{"formula": "triclinic CuWO4", "sg": "P-1", "case": "Cu 2p core level, reference: copper, in space group 225", "xc": "DFT-r2SCAN", "remark": "Divalent Cu's line probably comes out about 2 eV too low, so even the shift's sign may be wrong", "binding energy relative to the valence band maximum [eV]": 930.62, "core-level shift (CLS) [eV]": -2.08, "BE shift due to core-hole screening [eV]": -1.37}
{"formula": "IrY3Zn3", "sg": "#12", "xc": "DFT-r2SCAN", "EFG tensor eigenvalue V_zz for Ir [×10²¹ V/m²]": -23.3, "iridium electric field gradient (EFG) asymmetry parameter": 0.03, "magnitude of the Ir quadrupole coupling constant [MHz]": 460, "highest NQR transition frequency for Ir [MHz]": 230}
{"formula": "a-Sb22Se78", "xc": "r²SCAN+rVV10", "⟨Z*⟩ of Sb [e]": 2.71, "⟨Z*⟩ of Se [e]": -0.77}
{"formula": "BaCuSF", "sg": "P4/nmm", "case": "on the r2SCAN structure", "expt.": "optical gap 3.2 eV (at about 300 K)", "xc": "G0W0@r²SCAN", "computed energy band gap [eV]": 3.15}
{"formula": "Fe3Ga2", "sg": "C2/m", "xc": "DFT-r2SCAN", "Fermi-level DOS projected onto Fe 3d orbitals (per eV per Fe atom)": 0.59, "Fermi-level DOS projected onto Ga 4s orbitals (per eV per Ga atom)": 0.034, "Fermi-level DOS projected onto Ga 4p orbitals (per eV per Ga atom)": 0.18}
{"formula": "magnesium cyanamide (MgCN2)", "sg": "#166", "case": "vanadium-on-Mg substitution, optimal growth conditions for forming the defect", "xc": "r²SCAN with HSE06 band edges", "formation energy (charge +3, Fermi level at VBM) [eV]": 0.60, "formation energy (charge +2, Fermi level at VBM) [eV]": -0.08, "formation energy (charge +1, Fermi level at VBM) [eV]": 0.32}
{"formula": "AsCa2CrO6", "sg": "#11", "xc": "r²SCAN+SOC", "orbital moment μ_L of Cr for spins parallel to [0.28 0 1] [μ_B]": -0.025, "orbital moment μ_L of Cr for spins parallel to [1 0 −0.27] [μ_B]": -0.024}
{"formula": "CuPd(110) bonded to LaGaO3(010)", "xc": "r²SCAN+rVV10", "remark": "this method failed a lab check: a work of adhesion's change between two substrates", "W_sep [J/m²]": 1.06, "metal–substrate work of adhesion W_a (not exceeding 2σ_metal) [J/m²]": 1.06, "contact angle θ [°]": 117}